crystal & space group & system & measured & method & remark & result \\
\hline
Sr2ZrRuO6 & P4/mmm & - & - & PBEsol & not the ground state; doubtful & maximum spin magnetic moment on a single atom 0.577 Bohr magnetons \\
CaPd$_{2}$As$_{2}$ & I4/mmm & - & - & PBE & without LO-TO splitting & maximum zone-center phonon frequency (no LO-TO splitting) 230 1/cm \\
ordered In$_{0.5}$Al$_{0.5}$P & P3m1 & lattice fixed to that of InAlAs$_{2}$ & - & PET-MAD-S 1.6 (machine-learned potential) & - & polycrystalline shear modulus in the Voigt-Reuss-Hill approximation 36.10 GPa; VRH Young's modulus 86.72 GPa; c$_{11}$ 99.91 GPa; c$_{12}$ 28.75 GPa; c$_{13}$ 15.34 GPa; c$_{33}$ 116.5 GPa \\
InAlC & F-43m & - & - & PBE+D3 & - & mean atomic volume 16.6 Å³ per atom \\
In3GaNAs3 & Pmm2 & - & - & PBEsol & - & Debye temperature from elastic constants 257.9 K \\
ordered Zr$_{0.5}$Ti$_{0.5}$O$_{2}$ & Cmmm & - & - & CHGNet 0.3.0 (machine-learned potential) & - & mean atomic volume 12.0 Å³ per atom \\
PbAl$_{2}$ZrO$_{6}$ & R32 & - & - & SevenNet-0+D3(BJ) (machine-learned potential) & without LO-TO splitting & maximum zone-center phonon frequency (no LO-TO splitting) 790 1/cm \\
Mg$_{2}$TlAlCl$_{8}$ & Cmmm & P = 1.5 GPa & - & PET-OMat-S (machine-learned potential) & doubtful: it relaxed to a cell whose proportions differ from the given one's by over 8% & mean atomic volume 26.0 Å³ per atom \\
Cd2STe & P3m1 & - & - & PBE & - & mean atomic volume 31.1 Å³ per atom \\
Ca$_{2}$Au$_{2}$Pb & P4/mbm & +2% uniaxial deformation along [110] & - & r2SCAN & - & density of electronic states g(E) within roughly 0.2 eV on either side of the Fermi level 0.404 states/eV per atom; uniaxial stress σ (positive in tension) 1.151 GPa \\
YCoCu & Imma & - & - & PBE & doubtful & lattice parameter along the a axis 5.108 angstrom \\
CdGa$_{2}$Sb$_{2}$ & Cmmm & lattice fixed to that of CdGa$_{2}$Bi$_{2}$ & - & r²SCAN+D3(BJ) & - & average nearest-neighbor distance 2.838 angstrom; average nearest-neighbor distance at the 8-coordinate Sb site 3.270 angstrom \\
TaVCN & R3m & - & - & rVV10 & - & density of electronic states g(E) within roughly 0.2 eV on either side of the Fermi level 0.426 states/eV per atom; average electron speed at the Fermi level 4.607 10⁵ m/s \\
NiAl2 & I4/mmm & +1% biaxial strain in the (001) plane, other dimensions held & - & PBEsol & without LO-TO splitting & maximum zone-center phonon frequency (no LO-TO splitting) 445 1/cm \\
Cs$_{2}$TiCl$_{3}$Br$_{3}$ & R3m & P = 4.5 GPa & - & HSE06 & - & computed bandgap energy 2.52 eV \\
GeBi2Te4 & R-3m & - & band gap = 0.2 eV & HSE06 & - & computed bandgap energy 0.93 eV \\